Calculated properties

crystal, space group, system, method, remark, result, observed
La2C2I, C2/c, -, r²SCAN+rVV10, -, volume per atom 23.7 Å³/atom, -
BrClPd, "P2_1/c, No. 14", -, r²SCAN+rVV10, -, volume per atom 24.4 Å³/atom, -
F2Ge, "Pnma, No. 62", -, r²SCAN+D4, -, heat of formation -2.19 eV/atom, F2Ge (P212121): formation enthalpy -157.35 kcal/mol (298 K)
Cu2HgBr2, I4/mmm, -, HSE06+D3, -, net magnetic moment μ 0.00 μ_B/atom, -
BaMgBiSb, P4/nmm, -, r²SCAN+rVV10, -, ρ 6.16 g/cm³; ΔE vs. competing phases 1 meV/atom; cohesive energy 3.25 eV/atom; DOS(E_F) 0.16 per eV per atom, -
Cr2K3NaO8, "P-3m1, No. 164", -, DFT (r2SCAN), -, volume per atom 15.6 Å³/atom, volume 15.96 Å³/atom (diffraction)
GaSe2Tl, "I4/mcm, No. 140", -, HSE06+D3, -, computed minimum direct band gap 0.79 eV; ρ 7.23 g/cm³; ΔE vs. competing phases -88 meV/atom, "density 6.72 g/cm³ (TlSe type, high-pressure form II, directly measured density)"
KO2PdRb, "Imm2, No. 44", -, DFT (r2SCAN), -, heat of formation -1.15 eV/atom, -
zircon-type O4VY, -, temperature: 300, "Boltzmann equation in PET-MAD, on a structure that the potential relaxed and DFT didn't", -, "isotropic average of the lattice thermal conductivity κ_l at 300 K from MLP-based BTE calculations 9.20 W/m-K; highest principal lattice thermal conductivity at 300 K from the Peierls–Boltzmann equation with a machine-learned force field 12.94 W/m-K; MLIP-BTE phonon thermal conductivity at 300 K, minimised over all directions 7.33 W/m-K; MLIP-based Boltzmann-transport lattice thermal conductivity anisotropy (highest/lowest direction) at 300 K 1.77; average isotopically pure lattice thermal conductivity at 300 K (BTE, machine-learning potential) 9.22 W/m-K; mean relative phonon linewidth at 300 K (BTE, machine-learning potential) 1.8 %", "thermal conductivity 9.5 W/(m K) (single crystal, along c, undoped, approximate literature average)"
BaLiTe3Y, "Cmcm, No. 63", "gap: HSE06, wavelength: 589, thickness: 500", "r²SCAN with independent particles and HSE06's gap, where absorption reaches 1 per μm", "by direct transitions alone, 0.63 eV above the indirect gap", photon energy at α = 1 × 10⁴ cm⁻¹ 2.23 eV, -
ClCrSe, "Pmmn, No. 59", -, r²SCAN+rVV10, the magnetic order is undecided, "maximum magnetic moment on an individual atom 2.82 Bohr magnetons; saturation magnetisation μ_0M_s 0.54 T; lowest energy among non-FM spin configurations, referenced to FM 0.2 meV per magnetic atom", -
AlH4K, "Cmcm, No. 63", -, "at 0 K, the Pockels tensor", -, maximum r_ij^S 0.00 pm/V; n³r^S/ε in the optimum orientation (ε ∥ applied field) 0.00 pm/V; highest clamped EO figure of merit n³r 0.00 pm/V, -
Ga2Te4Zn, "P-42m, No. 111", -, DFT (r2SCAN), -, volume per atom 30.6 Å³/atom, -
columbite-type MgNb2O6, -, -, r²SCAN+rVV10, -, ρ 5.02 g/cm³; ΔE vs. competing phases -59 meV/atom; cohesive energy 6.64 eV/atom, density 5.04 g/cm³ (columbite)
H2NSc2, "P-3m1, No. 164", -, linear response in PBEsol, -, EPC constant λ 0.29, -
HgTh2N2Se2, P42/nmc, -, hybrid DFT (HSE06), -, computed E_gap 1.75 eV, -